{"compound": "tetragonal TiRhIr2Al8", "space_group": "P4/mmm", "method": "r²SCAN+D3(BJ)-ATM", "volume per atom [Å³ per atom]": 17}
{"compound": "monoclinic InGa6N4Sb3", "space_group": "Cm", "method": "MACE-MPA-0 (machine-learned potential)", "volume per atom [Å³ per atom]": 19}
{"compound": "SrAg3Ga", "space_group": "I4mm", "method": "r²SCAN+SOC", "volume per atom [Å³ per atom]": 23}
{"compound": "TiAl2", "space_group": "Cmcm", "method": "PBEsol", "volume per atom [Å³ per atom]": 16, "lab value": "TiAl2 (Cmmm): volume = 16.09 Å³/atom (diffraction)"}
{"compound": "tetragonal Si3Ge2Sn", "space_group": "I-4m2", "system": "-3.6% axial strain in the [001] direction", "method": "r2SCAN", "volume per atom [Å³ per atom]": 23}
{"compound": "Nb2W5", "space_group": "R-3m", "system": "-0.5% biaxial strain in the (0001) plane", "method": "PBEsol", "volume per atom [Å³ per atom]": 16}
{"compound": "rhombohedral NaLiNb2O6", "space_group": "R3", "method": "PBEsol", "volume per atom [Å³ per atom]": 12}
{"compound": "tetragonal MgLaPd2Si", "space_group": "I-4m2", "method": "MS2", "volume per atom [Å³ per atom]": 20}
{"compound": "triclinic H2AlCl5", "space_group": "P1", "method": "r²SCAN+D3(BJ)", "volume per atom [Å³ per atom]": 23}
{"compound": "tetragonal Ni4GeSi", "space_group": "P4/mmm", "method": "HSE06", "volume per atom [Å³ per atom]": 13}
{"compound": "BaCdIn3", "space_group": "I-4m2", "method": "HISS", "volume per atom [Å³ per atom]": 29}
{"compound": "trigonal In4Al2N5Sb", "space_group": "P3m1", "method": "r²SCAN+SOC", "volume per atom [Å³ per atom]": 16}
{"compound": "rhombohedral RbCa2O6At", "space_group": "R-3", "method": "LDA", "volume per atom [Å³ per atom]": 16}
{"compound": "InSe", "space_group": "C2/m", "system": "-1.5% biaxial strain in the (100) plane", "method": "PET-MAD-S 1.6+D3(BJ) (machine-learned potential)", "remark": "doubtful: it relaxed to a cell whose proportions differ from the given one's by over 8%", "volume per atom [Å³ per atom]": 26}
{"compound": "tetragonal MoWO6", "space_group": "P4/n", "method": "PBEsol", "volume per atom [Å³ per atom]": 13}
{"compound": "monoclinic Sr2ZnGa3", "space_group": "Cm", "method": "PBEsol", "volume per atom [Å³ per atom]": 23}
{"compound": "half-Heusler ZrPdSn", "system": "ε_biax = +2% in the (111) plane", "method": "SCAN0", "volume per atom [Å³ per atom]": 21, "lab value": "unstrained ZrPdSn (F-43m): volume = 21.05 Å³/atom (diffraction)"}
{"compound": "cubic BaSrTiNbO6", "space_group": "F-43m", "method": "SCAN", "volume per atom [Å³ per atom]": 13}
{"compound": "1T-SiTe2", "space_group": "P-3m1", "system": "+1% uniaxial strain along [11-20]", "method": "BEEF-vdW", "volume per atom [Å³ per atom]": 29}
{"compound": "tetragonal ZrAgAl", "space_group": "I4mm", "method": "OFR2", "volume per atom [Å³ per atom]": 18}
{"compound": "HgCdSe2", "space_group": "P3m1", "method": "Stillinger-Weber (force field)", "volume per atom [Å³ per atom]": 28}
{"compound": "ferroelectric LiNbO3", "space_group": "R3c", "method": "PET-OMat-S+D3(BJ) (machine-learned potential)", "volume per atom [Å³ per atom]": 11, "lab value": "volume = 10.61 Å³/atom (293 K, diffraction)"}
{"compound": "hexagonal Zr3N", "space_group": "P6322", "method": "HSE06", "volume per atom [Å³ per atom]": 18}
{"compound": "orthorhombic IrPtCuAl", "space_group": "Pmmm", "method": "AM05", "volume per atom [Å³ per atom]": 13}
{"compound": "Cr3Si-type Mo3Sn", "method": "rev-vdW-DF2", "volume per atom [Å³ per atom]": 17}
{"compound": "MgK2ZnF6", "space_group": "Fm-3m", "method": "MS-PBEl", "volume per atom [Å³ per atom]": 14}
{"compound": "rhombohedral CdAlAsTe", "space_group": "R3m", "method": "r2SCAN", "volume per atom [Å³ per atom]": 28}
{"compound": "tetragonal Ba2PdH4", "space_group": "I4/mmm", "method": "r2SCAN", "volume per atom [Å³ per atom]": 18}
{"compound": "tetragonal MgCd4Te5", "space_group": "I-4m2", "system": "ε_biax = -1% in the (001) plane", "method": "PET-OMat-S (machine-learned potential)", "volume per atom [Å³ per atom]": 36}
{"compound": "Na2SnBr4", "space_group": "Cmmm", "method": "MS1", "volume per atom [Å³ per atom]": 32}
{"compound": "hexagonal TiRuAl", "space_group": "P-62m", "method": "optB86b-vdW", "volume per atom [Å³ per atom]": 15}
{"compound": "rhombohedral Al7PAs6", "space_group": "R3m", "method": "PBEsol", "volume per atom [Å³ per atom]": 22}